Simulation summary

Q: What does DFT-r2SCAN give for Ti5MoN6 (titanium molybdenum nitride) [C2/m, monoclinic]?
A: The atomic volume is 9.6 A^3/atom.

Q: What does DFT-r2SCAN give for VNi3Al2 [P4/mmm]?
A: The atomic volume is 11.9 A^3/atom.

Task: estimate the DFT-r2SCAN result for a random alloy of SrMo0.75Cr0.25O4 [I41/a].
Answer: atomic volume 14.5 A^3/atom

Task: estimate the DFT-r2SCAN result for GdYO3 [Pnma].
Answer: atomic volume 14.6 A^3/atom

Task: estimate the DFT-r2SCAN result for a random solid solution of InN0.977Sb0.023 [P63mc, hexagonal].
Answer: atomic volume 15.9 A^3/atom

Q: What does DFT-r2SCAN give for intermetallic Ti2Ni9Rh [P4/mmm, tetragonal]?
A: The atomic volume is 11.4 A^3/atom.

Q: What does r2SCAN+rVV10 give for AgGaTe2 (silver gallium telluride) [P-4m2, tetragonal]?
A: The atomic volume is 30.2 A^3/atom.
When AgGaTe2 (I-42d) is measured, the volume is 29.51 Å³/atom (diffraction).

Task: estimate the DFT-r2SCAN result for B2CaO4(II).
Answer: atomic volume 10.3 A^3/atom
Measurements on it find a volume of 10.35 Å³/atom (diffraction).

Q: What does r2SCAN+rVV10 give for NbWTe4 (niobium tungsten telluride) [Cm, monoclinic]?
A: The atomic volume is 26.1 A^3/atom.

Q: What does DFT-r2SCAN give for a random solid solution of CuAl0.5Rh0.5O2 [R-3m, rhombohedral]?
A: The atomic volume is 10.8 A^3/atom.

Q: What does r2SCAN+U give for NiO12P4Zn [C2/c, monoclinic]?
A: The atomic volume is 11.7 A^3/atom.
In experiments on it, the volume is 11.65 Å³/atom (diffraction).

Task: estimate the DFT-r2SCAN result for BiZnF6 (bismuth zinc fluoride) [P-31c, trigonal].
Answer: atomic volume 14.5 A^3/atom

Task: estimate the DFT-r2SCAN result for a random solid solution of Zr3Ge0.75As0.25 [P42/n, tetragonal].
Answer: atomic volume 21.0 A^3/atom

Q: What does DFT-r2SCAN give for a random solid solution of Mg(Ta0.107Bi0.893)2O6 [P42/mnm, tetragonal]?
A: The atomic volume is 12.6 A^3/atom.

Task: estimate the DFT-r2SCAN result for B3FMg5O9 [Pnma, orthorhombic].
Answer: atomic volume 9.4 A^3/atom

Task: estimate the DFT-r2SCAN result for stannite BeCu2S4Sn.
Answer: atomic volume 18.3 A^3/atom

Task: estimate the r2SCAN+rVV10 result for WMoTe4 [Cm].
Answer: atomic volume 26.3 A^3/atom

Q: What does DFT-r2SCAN give for a random alloy of GaP0.375As0.625 [P63mc]?
A: The atomic volume is 21.8 A^3/atom.

Task: estimate the r2SCAN+rVV10 result for a random solid solution of Pb0.933Cd0.067S [Fm-3m, cubic].
Answer: atomic volume 25.8 A^3/atom

Task: estimate the DFT-r2SCAN result for a random solid solution of Sc0.5Mg0.5Ni2Sn [Fm-3m, cubic].
Answer: atomic volume 14.7 A^3/atom

Q: What does DFT-r2SCAN give for a random solid solution of SrGa3AlO7 [C2/c, monoclinic]?
A: The atomic volume is 13.9 A^3/atom.

Q: What does r2SCAN+rVV10 give for a random solid solution of Pb0.244Ca0.756Se [Fm-3m, cubic]?
A: The atomic volume is 26.7 A^3/atom.

Task: estimate the DFT-r2SCAN result for L21 InPd2Y.
Answer: atomic volume 19.2 A^3/atom

Q: What does r2SCAN+U give for a random solid solution of LaV0.5Cr0.5O3 [P21/c, monoclinic]?
A: The atomic volume is 12.0 A^3/atom.

Task: estimate the r2SCAN+U result for SrMn7O12 (strontium manganese oxide) [Im-3, cubic].
Answer: atomic volume 10.2 A^3/atom

Task: estimate the r2SCAN+rVV10 result for At2Sr2Te [P-3m1, trigonal].
Answer: atomic volume 43.6 A^3/atom

Q: What does r2SCAN+rVV10 give for SrIn(BF4)F2 [P1]?
A: The atomic volume is 16.8 A^3/atom.

Task: estimate the DFT-r2SCAN result for a random solid solution of Co0.733Rh0.267Ga [Pm-3m, cubic].
Answer: atomic volume 12.2 A^3/atom

Task: estimate the DFT-r2SCAN result for YSc3O6 (yttrium scandium oxide) [P21/m, monoclinic].
Answer: atomic volume 11.5 A^3/atom

Q: What does r2SCAN+rVV10 give for Cd4SeTe3 [R3m, rhombohedral]?
A: The atomic volume is 33.0 A^3/atom.

Task: estimate the r2SCAN+rVV10 result for a random alloy of W0.65Zr0.35S2 [R3m].
Answer: atomic volume 19.5 A^3/atom

Q: What does DFT-r2SCAN give for ZnMn4O8 (zinc manganese oxide) [R-3m, rhombohedral]?
A: The atomic volume is 11.1 A^3/atom.